Calculated properties

PBEsol predicts that ordered Cd₀.₅Zn₀.₅S₀.₅Se₀.₅ (P3m1) (remark: without LO-TO splitting) has a highest Γ-point phonon frequency of 298 cm^-1.
non-SCC DFTB (tight binding) predicts that w-BN (P6₃mc) (+0.75% (0001) biaxial strain) (remark: without LO-TO splitting) has a highest Γ-point phonon frequency of 951 cm^-1. Experiment gives unstrained BN (hexagonal, AA' stacking, P63/mmc) a highest zone-centre phonon of 1366 cm⁻¹ (Raman spectroscopy).
SevenNet-l3i5 (machine-learned potential) gives LaO₆ScTi₂ (Cm) (remark: without LO-TO splitting) a highest Γ-point phonon frequency of 611 cm^-1.
r2SCAN gives Pt2Mo-type VNi2 (Immm) (-1% uniaxial strain along [100]) (remark: without LO-TO splitting) a highest Γ-point phonon frequency of 283 cm^-1.
r²SCAN+rVV10 predicts that B2 AgSc (remark: without LO-TO splitting) has a highest Γ-point phonon frequency of 169 cm^-1.
SevenNet-l3i5 (machine-learned potential) predicts that Ba₃HfO₉Zr₂ (P3̄m1) (remark: without LO-TO splitting) has a highest Γ-point phonon frequency of 770 cm^-1.
PBE predicts that a two-dimensional crystal of PtSe₂ (under an in-plane biaxial strain of +1.5%) (remark: without LO-TO splitting) has a highest Γ-point phonon frequency of 222 cm^-1.
SCAN gives GaAlP2 (P3m1) (remark: without LO-TO splitting) a highest Γ-point phonon frequency of 439 cm^-1.
rigid-ion Morse (force field) gives cuprite Cu₂O (applied [001]–[110] shear of +4.5%) (remark: without LO-TO splitting) a highest Γ-point phonon frequency of 708 cm^-1. Experimentally, unstrained Cu2O (cuprite, Pn-3m) has a highest zone-centre phonon of 605 cm⁻¹ (single crystal, infrared reflectance with Kramers-Kronig transformation).
PET-OMAD-S (machine-learned potential) gives Bi2O2Se (I4/mmm) (-1.5% uniaxial strain along [001]) (remark: without LO-TO splitting) a highest Γ-point phonon frequency of 415 cm^-1.
PET-OMat-S (machine-learned potential) gives Hg₆S₂SeTe₃ (P31m) (lattice fixed to that of Cd₆SeS₂Te₃) (remark: without LO-TO splitting) a highest Γ-point phonon frequency of 241 cm^-1.
r²SCAN+D3(BJ)-ATM gives H₃O₉P₃Sc₂ (P6₃/m) (+3.6% (0001) biaxial strain) (remark: without LO-TO splitting) a highest Γ-point phonon frequency of 2500 cm^-1.